Computed values

| Compound | Space group | Case | Theory | Result | experimental value |
|---|---|---|---|---|---|
| Pr4O4Se3 | Amm2 | at 300 K | r2SCAN meta-GGA | lattice component of thermal conductivity (κ_l) 5.0 W/(m·K); lattice contribution to thermal conductivity in the isotopically pure limit 5.1 W/(m·K); lattice thermal conductivity including grain-boundary scattering (100 nm grains) 3.6 W/(m·K); lattice component of thermal diffusivity 2.8 mm²/s; ρc_v 1.77 MJ/(m³ K); heat-capacity-weighted mean anharmonic linewidth relative to frequency (%) 1.4 | - |
| MgSnTeO6 | P321 | at 300 K | r2SCAN meta-GGA | a-axis lattice thermal conductivity 8.8 W/(m·K); lattice thermal conductivity κ_l in the b direction 8.8 W/(m·K); lattice thermal conductivity along [001] 7.8 W/(m·K) | - |
| CaSnSr | Pnma | at 600 kelvin | r2SCAN meta-GGA | lattice component of thermal conductivity (κ_l) 1.0 W/(m·K); lattice contribution to thermal conductivity in the isotopically pure limit 1.0 W/(m·K); lattice thermal conductivity including grain-boundary scattering (100 nm grains) 0.85 W/(m·K); lattice component of thermal diffusivity 0.85 mm²/s; ρc_v 1.17 MJ/(m³ K); heat-capacity-weighted mean anharmonic linewidth relative to frequency (%) 3.2 | - |
| Cd2MgO4Zn | Imma | at 300 kelvin | r2SCAN meta-GGA | a-axis lattice thermal conductivity 5.3 W/(m·K); lattice thermal conductivity κ_l in the b direction 5.0 W/(m·K); lattice thermal conductivity along [001] 4.7 W/(m·K) | - |
| orthorhombic Te2W | - | at 600 kelvin | r²SCAN+rVV10 | a-axis lattice thermal conductivity 5.7 W/(m·K); lattice thermal conductivity κ_l in the b direction 7.3 W/(m·K); lattice thermal conductivity along [001] 0.61 W/(m·K) | - |
| CaNi2O6Te | R3 | at 600 kelvin | r²SCAN+U | a-axis lattice thermal conductivity 3.8 W/(m·K); lattice thermal conductivity κ_l in the b direction 3.8 W/(m·K); lattice thermal conductivity along [001] 3.4 W/(m·K) | - |
| B2BaO5Zn | C2 | at 300 kelvin | r2SCAN meta-GGA | lattice component of thermal conductivity (κ_l) 3.0 W/(m·K); lattice contribution to thermal conductivity in the isotopically pure limit 3.0 W/(m·K); lattice thermal conductivity including grain-boundary scattering (100 nm grains) 2.2 W/(m·K); lattice component of thermal diffusivity 1.5 mm²/s; ρc_v 2.05 MJ/(m³ K); heat-capacity-weighted mean anharmonic linewidth relative to frequency (%) 3.8 | - |
| NiO4Te | Imma | at 600 kelvin | r²SCAN+U | lattice component of thermal conductivity (κ_l) 6.6 W/(m·K); lattice contribution to thermal conductivity in the isotopically pure limit 6.7 W/(m·K); lattice thermal conductivity including grain-boundary scattering (100 nm grains) 4.8 W/(m·K); lattice component of thermal diffusivity 2.3 mm²/s; ρc_v 2.90 MJ/(m³ K); heat-capacity-weighted mean anharmonic linewidth relative to frequency (%) 2.9 | - |
| AsO6SrTa | P312 | at 600 kelvin | r2SCAN meta-GGA | a-axis lattice thermal conductivity 3.1 W/(m·K); lattice thermal conductivity κ_l in the b direction 3.1 W/(m·K); lattice thermal conductivity along [001] 1.7 W/(m·K) | - |
| BeCd3Te4 | I-42m | at 300 kelvin | r²SCAN+rVV10 | a-axis lattice thermal conductivity 4.4 W/(m·K); lattice thermal conductivity κ_l in the b direction 4.4 W/(m·K); lattice thermal conductivity along [001] 3.5 W/(m·K) | - |
| Al2TiBr8 | Pnnm | at 300 K | r²SCAN+U+rVV10 | lattice component of thermal conductivity (κ_l) 0.65 W/(m·K); lattice contribution to thermal conductivity in the isotopically pure limit 0.65 W/(m·K); lattice thermal conductivity including grain-boundary scattering (100 nm grains) 0.57 W/(m·K); lattice component of thermal diffusivity 0.52 mm²/s; ρc_v 1.26 MJ/(m³ K); heat-capacity-weighted mean anharmonic linewidth relative to frequency (%) 3.2 | - |
| Mg2CdZn2S5 | I-4m2 | at 600 K | r2SCAN meta-GGA | a-axis lattice thermal conductivity 4.9 W/(m·K); lattice thermal conductivity κ_l in the b direction 4.9 W/(m·K); lattice thermal conductivity along [001] 2.8 W/(m·K) | - |
| hexagonal GaTe | P63/mmc | at 300 K | r²SCAN+rVV10 | lattice component of thermal conductivity (κ_l) 12 W/(m·K); lattice contribution to thermal conductivity in the isotopically pure limit 13 W/(m·K); lattice thermal conductivity including grain-boundary scattering (100 nm grains) 5.8 W/(m·K); lattice component of thermal diffusivity 9.5 mm²/s; ρc_v 1.30 MJ/(m³ K); heat-capacity-weighted mean anharmonic linewidth relative to frequency (%) 0.63 | GaTe (C2/m): thermal conductivity = 8 W/(m K) (single crystal, 300 K, laser flash) |
| GeLu2O5 | P2_1/c | at 300 kelvin | r2SCAN meta-GGA | lattice component of thermal conductivity (κ_l) 3.2 W/(m·K); lattice contribution to thermal conductivity in the isotopically pure limit 3.2 W/(m·K); lattice thermal conductivity including grain-boundary scattering (100 nm grains) 2.2 W/(m·K); lattice component of thermal diffusivity 1.3 mm²/s; ρc_v 2.48 MJ/(m³ K); heat-capacity-weighted mean anharmonic linewidth relative to frequency (%) 2.4 | - |
| Al2As4Ca3 | C2/c | at 300 kelvin | r2SCAN meta-GGA | a-axis lattice thermal conductivity 2.1 W/(m·K); lattice thermal conductivity κ_l in the b direction 2.3 W/(m·K); lattice thermal conductivity along [001] 1.8 W/(m·K) | - |
| alpha-CoO6V2 | - | at 300 kelvin | r²SCAN+U | a-axis lattice thermal conductivity 4.0 W/(m·K); lattice thermal conductivity κ_l in the b direction 6.7 W/(m·K); lattice thermal conductivity along [001] 3.9 W/(m·K) | - |
| SrScAsH2 | Cmcm | at 300 K | r2SCAN meta-GGA | lattice component of thermal conductivity (κ_l) 11 W/(m·K); lattice contribution to thermal conductivity in the isotopically pure limit 11 W/(m·K); lattice thermal conductivity including grain-boundary scattering (100 nm grains) 7.3 W/(m·K); lattice component of thermal diffusivity 6.6 mm²/s; ρc_v 1.64 MJ/(m³ K); heat-capacity-weighted mean anharmonic linewidth relative to frequency (%) 1.1 | - |
| rhombohedral Fe2Li3O12P3 | - | at 300 kelvin | r²SCAN+U | lattice component of thermal conductivity (κ_l) 2.9 W/(m·K); lattice contribution to thermal conductivity in the isotopically pure limit 2.9 W/(m·K); lattice thermal conductivity including grain-boundary scattering (100 nm grains) 2.3 W/(m·K); lattice component of thermal diffusivity 1.2 mm²/s; ρc_v 2.43 MJ/(m³ K); heat-capacity-weighted mean anharmonic linewidth relative to frequency (%) 3.0 | - |
| Gd2HfO5 | Cmcm | at 300 kelvin | r2SCAN meta-GGA | lattice component of thermal conductivity (κ_l) 9.1 W/(m·K); lattice contribution to thermal conductivity in the isotopically pure limit 9.2 W/(m·K); lattice thermal conductivity including grain-boundary scattering (100 nm grains) 5.7 W/(m·K); lattice component of thermal diffusivity 4.4 mm²/s; ρc_v 2.09 MJ/(m³ K); heat-capacity-weighted mean anharmonic linewidth relative to frequency (%) 1.9 | - |
| BeMgS2 | I-42d | at 600 kelvin | r2SCAN meta-GGA | lattice component of thermal conductivity (κ_l) 11 W/(m·K); lattice contribution to thermal conductivity in the isotopically pure limit 11 W/(m·K); lattice thermal conductivity including grain-boundary scattering (100 nm grains) 7.0 W/(m·K); lattice component of thermal diffusivity 4.9 mm²/s; ρc_v 2.16 MJ/(m³ K); heat-capacity-weighted mean anharmonic linewidth relative to frequency (%) 1.6 | - |
| Al4BaBi2O12 | I4/m | at 600 kelvin | r2SCAN meta-GGA | a-axis lattice thermal conductivity 2.3 W/(m·K); lattice thermal conductivity κ_l in the b direction 2.3 W/(m·K); lattice thermal conductivity along [001] 3.1 W/(m·K) | - |
| B6Ba6O18SrZr | R-3 | at 600 kelvin | r2SCAN meta-GGA | a-axis lattice thermal conductivity 0.90 W/(m·K); lattice thermal conductivity κ_l in the b direction 0.90 W/(m·K); lattice thermal conductivity along [001] 1.1 W/(m·K) | - |
| O3SeY3 | R-3 | at 300 kelvin | r2SCAN meta-GGA | lattice component of thermal conductivity (κ_l) 9.7 W/(m·K); lattice contribution to thermal conductivity in the isotopically pure limit 9.8 W/(m·K); lattice thermal conductivity including grain-boundary scattering (100 nm grains) 5.7 W/(m·K); lattice component of thermal diffusivity 5.0 mm²/s; ρc_v 1.95 MJ/(m³ K); heat-capacity-weighted mean anharmonic linewidth relative to frequency (%) 1.2 | - |
| LuRb2S4Sc | P-3m1 | at 300 kelvin | r²SCAN+rVV10 | lattice component of thermal conductivity (κ_l) 4.2 W/(m·K); lattice contribution to thermal conductivity in the isotopically pure limit 4.3 W/(m·K); lattice thermal conductivity including grain-boundary scattering (100 nm grains) 2.9 W/(m·K); lattice component of thermal diffusivity 2.7 mm²/s; ρc_v 1.56 MJ/(m³ K); heat-capacity-weighted mean anharmonic linewidth relative to frequency (%) 1.5 | - |